Computed values

According to LDA, SnSiO4 (space group Cmmm) (+2.4% biaxial strain in the (001) plane) (remark: without LO-TO splitting) has an ω_max(Γ) of 798 cm⁻¹. At the rVV10 level, GaN (space group P-6m2) (remark: without LO-TO splitting) shows an ω_max(Γ) of 694 cm⁻¹. In experiments on GaN (F-43m), the highest zone-centre phonon is 552 cm⁻¹. According to PET-OMat-S (machine-learned potential), Al₄NiCo₃ (space group No. 146) (remark: without LO-TO splitting) has an ω_max(Γ) of 396 cm⁻¹. According to SevenNet-l3i5 (machine-learned potential), AuPbOF (space group No. 129) (remark: without LO-TO splitting) has an ω_max(Γ) of 340 cm⁻¹.